Computed values

At the r2SCAN+U+rVV10 level, monoclinic MnGeO3 (space group C2/c, No. 15) shows a maximum local moment m_max of 4.21 Bohr magnetons, a μ0M of 0.00 T and a FM stabilisation energy against the most favourable competing order of -16.6 meV per magnetic atom. Experiment gives it an ordered moment of 4.29 μB (for Mn, 4 K, neutron powder diffraction).
According to r2SCAN, rhombohedral Gd2Ni7 (space group R-3m, No. 166) has a maximum local moment m_max of 7.12 Bohr magnetons, a μ0M of 1.16 T, an absolute spin polarisation at the Fermi level of 51 % and a FM stabilisation energy against the most favourable competing order of -30 meV per magnetic atom. When Gd2Ni7 (phase not stated) is measured, the saturation moment per atom is 1.406 μB.
According to PBE0, triclinic Zr7Nb(P2O7)8 (space group P-1, No. 2) (remark: the magnetic order is undecided) has a maximum local moment m_max of 0.49 Bohr magnetons and a μ0M of 0.01 T.
According to r2SCAN, triclinic Y16Bi15MnO48 (space group P1, No. 1) (remark: the magnetic order is undecided) has a maximum local moment m_max of 3.26 Bohr magnetons, a μ0M of 0.04 T and a FM stabilisation energy against the most favourable competing order of 0.0 meV per magnetic atom.
At the r2SCANh level, DyFeO3 orthoferrite (remark: 4f moments left out) shows a maximum local moment m_max of 3.93 Bohr magnetons, a μ0M of 0.00 T and a FM stabilisation energy against the most favourable competing order of -217 meV per magnetic atom. In experiments on it, the saturation magnetisation is 0.012793 T (weak ferromagnetism of canted antiferromagnet).
According to r2SCAN, monoclinic Gd2Os3B5 (space group C2, No. 5) (remark: the magnetic order is undecided) has a maximum local moment m_max of 7.02 Bohr magnetons, a μ0M of 0.00 T, an absolute spin polarisation at the Fermi level of 0.00 % and a FM stabilisation energy against the most favourable competing order of -3 meV per magnetic atom.
According to r2SCAN, hexagonal CeCo3Ga2 (space group P-62m, No. 189) has a maximum local moment m_max of 1.82 Bohr magnetons, a μ0M of 0.40 T and an absolute spin polarisation at the Fermi level of 44 %.
At the r2SCAN level, trigonal LiGdCu2Sb2 (space group P3m1, No. 156) (remark: the magnetic order is undecided) shows a maximum local moment m_max of 7.05 Bohr magnetons, a μ0M of 0.00 T and a FM stabilisation energy against the most favourable competing order of -1 meV per magnetic atom.
According to r2SCAN+U, monoclinic Zn2NiSeO6 (space group C2/c, No. 15) (remark: the magnetic order is undecided) has a maximum local moment m_max of 1.68 Bohr magnetons, a μ0M of 0.22 T and a FM stabilisation energy against the most favourable competing order of 0.0 meV per magnetic atom.
At the r2SCAN+U level, CaMnGe2O6 (space group C2/c) shows a maximum local moment m_max of 4.21 Bohr magnetons, a μ0M of 0.00 T and a FM stabilisation energy against the most favourable competing order of -8 meV per magnetic atom. Experimentally, it has an ordered moment of 4.44 μB (for Mn, 1.4 K, neutron powder diffraction).
At the r2SCAN+rVV10 level, monoclinic Ca6Al2O (space group C2/m, No. 12) (remark: the magnetic order is undecided) shows a maximum local moment m_max of 0.03 Bohr magnetons, a μ0M of 0.05 T and an absolute spin polarisation at the Fermi level of 2 %.
At the r2SCAN level, triclinic Bi8In4CrNb3O28 (space group P1, No. 1) (remark: the magnetic order is undecided) shows a maximum local moment m_max of 0.82 Bohr magnetons, a μ0M of 0.02 T and a FM stabilisation energy against the most favourable competing order of 0.0 meV per magnetic atom.
At the r2SCAN level, cubic Co2VGa (space group Fm-3m, No. 225) shows a maximum local moment m_max of 1.12 Bohr magnetons, a μ0M of 0.50 T, an absolute spin polarisation at the Fermi level of 100 % and a FM stabilisation energy against the most favourable competing order of 94 meV per magnetic atom. Experimentally, Co2VGa (Fm-3m) has a saturation moment per atom of 0.48 μB.
At the r2SCAN+rVV10 level, hexagonal Pr2Zn2I (space group P63/mmc, No. 194) (remark: 4f moments left out) shows a maximum local moment m_max of 0.16 Bohr magnetons, a μ0M of 0.00 T, an absolute spin polarisation at the Fermi level of 0.00 % and a FM stabilisation energy against the most favourable competing order of -6 meV per magnetic atom.
At the r2SCAN level, tetragonal Fe6AlGe (space group P4/mmm, No. 123) shows a maximum local moment m_max of 2.59 Bohr magnetons and a μ0M of 1.46 T.
According to PBEsol, triclinic Co2Ni13 (space group P-1, No. 2) has a maximum local moment m_max of 1.75 Bohr magnetons, a μ0M of 0.86 T, an absolute spin polarisation at the Fermi level of 75 % and a FM stabilisation energy against the most favourable competing order of 88 meV per magnetic atom.